Simulation summary

DFT-PBEsol run on ordered Mg0.4Zn0.6Se (space group R3m), constrained to the Mg2Zn3S5 lattice finished: wavenumber of the lowest-lying optical phonon at the Brillouin zone centre (negative if imaginary) = -26.35 cm⁻¹, one-third of the trace of the high-frequency dielectric tensor = 6.161, n∞ (orientational average) = 2.482, signed birefringence (nε − nω) = -0.037
DFT-r2SCAN run on half-Heusler CuMgBi, at 3 GPa finished: volume = 20.5 Å³/atom
DFT-PBEsol run on chalcopyrite zinc silicon nitride, (001) biaxial strain, ε∥ = +1%, ε⊥ = 0 finished: energy difference ΔE with respect to the unstrained lattice = 2.450 meV per atom, mean in-plane stress σ∥ (positive = tensile) = 4.447 GPa
DFT-r2SCAN run on InTaO4 (space group Cmmm), +1.5% shear strain between [010] and [100] finished: energy difference ΔE with respect to the unstrained lattice = 0.260 meV per atom, shear component of the stress tensor = 0.450 GPa
BEEF-vdW run on In3Te4 (space group R-3m), under uniaxial strain of +1.5% in the [1-100] direction finished: electronic density of states near the Fermi level (within about 0.2 eV) = 0.250 states/eV per atom, energy difference ΔE with respect to the unstrained lattice = 1.017 meV per atom, applied uniaxial stress (σ > 0 for tension) = 0.621 GPa
SCAN+rVV10 run on BaSrBiF (space group P4/nmm) finished: calculated minimum direct energy gap = 0.991 eV
PET-OMat-S (machine-learned potential) run on AgRhPt2Al4 (space group P4mm) finished: wavenumber of the lowest-lying optical phonon at the Brillouin zone centre (negative if imaginary) = 50.86 cm⁻¹
SOGGA11 run on Cs2CoS2F (space group P-3m1), under uniaxial strain of +2.25% in the [0001] direction finished: energy difference ΔE with respect to the unstrained lattice = 1.760 meV per atom, applied uniaxial stress (σ > 0 for tension) = 1.224 GPa
DFT (LDA) run on CuCd2Zn3O6 (space group R3) (remark: doubtful: it includes the strain energy of another functional's geometry) finished: formation energy per atom = -1.30 eV atom⁻¹
PET-OMat-S+D3(BJ) (machine-learned potential) run on antimony sesquioxide (space group P2_1/c), (010) plane strained biaxially by -3.6% finished: energy difference ΔE with respect to the unstrained lattice = 14.62 meV per atom, mean in-plane stress σ∥ (positive = tensile) = -4.079 GPa
HLE17 run on InAl3AsSb3 (space group Amm2) finished: calculated band gap Eg = 0.64 eV
optB88-vdW run on ScCuTe2 (space group P-42_1m) finished: electron effective mass = 0.40 m_0
DFT (LDA) run on rutile tin(IV) oxide finished: volume = 12.0 Å³/atom; vs measured: volume = 11.91 Å³/atom (diffraction)
DFT-HSE06 run on KNa2TlBrCl3 (space group Pm), (001) plane strained biaxially by +3% finished: wavenumber of the lowest-lying optical phonon at the Brillouin zone centre (negative if imaginary) = 43.42 cm⁻¹
DFT-r2SCAN run on Ta2CrRu (space group Fm-3m) finished: calculated density = 14.08 g/cc, avg. NN distance rNN = 2.702 Å, a-axis lattice constant = 6.240 Å, Cr-site bond length averaged over the 8 nearest neighbours = 2.702 Å
N12 run on Ta2Pt (space group I4/mmm) (remark: without LO-TO splitting) finished: top zone-centre optical mode = 170 cm⁻¹
DFT-PBEsol run on YCoAl5 (space group P4/mmm), uniaxial ε_[100] = +3%, ε⊥ = 0 finished: electronic density of states near the Fermi level (within about 0.2 eV) = 0.282 states/eV per atom, energy difference ΔE with respect to the unstrained lattice = 9.403 meV per atom, applied uniaxial stress (σ > 0 for tension) = 5.794 GPa
HLE16 run on KBaSF (space group P4/nmm) (remark: doubtful) finished: directional harmonic mean hole mass ⟨1/mh*⟩⁻¹ = 2.581 m_0
DFT-r2SCAN run on CsTl2InBr4 (space group P2/m) finished: formation energy per atom = -1.24 eV atom⁻¹
r2SCAN+rVV10 run on ordered Sc0.5Al0.5N (space group I4_1/amd), (110) plane strained biaxially by -3% finished: volume = 9.5 Å³/atom
PET-OMAD-S (machine-learned potential) run on Pt10SnGe (space group P-1) finished: bulk elastic modulus = 231 GPa
DFT-r2SCAN run on LiSrCuCl5F (space group P1) (remark: doubtful) finished: electron effective mass = 2.10 m_0
SevenNet-l3i5 (machine-learned potential) run on AuAlS2 (space group I-42d) finished: volume = 21.6 Å³/atom
r2SCAN+SOC run on SnGe2 (space group P-3m1), (0001) plane strained biaxially by -0.5% finished: volume = 26.6 Å³/atom
DFT-r2SCAN run on TaAuCuZn (space group F-43m) finished: electronic density of states near the Fermi level (within about 0.2 eV) = 0.415 states/eV per atom, mean magnitude of the group velocity on the Fermi surface = 4.918 10⁵ m/s, Drude plasma energy ħω_p averaged over directions = 4.704 eV, product of resistivity and electron mean free path, averaged over directions = 12.78 10⁻¹⁶ Ω m²
DFT (LDA) run on BaCaOS (space group P6_3mc) finished: calculated band gap Eg = 3.28 eV
r2SCAN-L run on SnTe (space group P63/mmc) finished: volume = 33.1 Å³/atom; vs measured: SnTe (Fm-3m): volume = 31.11 Å³/atom (diffraction)
DFT-HSE06 run on PdSe2F (space group C222_1) finished: volume = 19.0 Å³/atom
DFT-HSE06 run on VWSi2C4 (space group P3m1) finished: electronic density of states near the Fermi level (within about 0.2 eV) = 0.232 states/eV per atom
DFT-r2SCAN run on Zn3InAlSe3S3 (space group P1) finished: electron effective mass = 0.21 m_0
DFT-PBEsol run on CaO3 (space group Aea2), (001) plane strained biaxially by +1% finished: calculated band gap Eg = 2.33 eV
DFT-PBEsol run on CsRbLi2Hg2Te4 (space group Cmm2) finished: directional harmonic mean hole mass ⟨1/mh*⟩⁻¹ = 1.138 m_0, GH = 6.96 GPa, isotropic Young's modulus in the Voigt–Reuss–Hill (VRH) scheme = 18.17 GPa, maximum zone-centre vibrational frequency of the computational cell = 319.2 cm⁻¹, CsLiHgTe2–RbLiHgTe2 mixing energy (Cmme endmembers as reference) = 1.173 meV per atom, Poisson's ratio νH in the Hill approximation = 0.306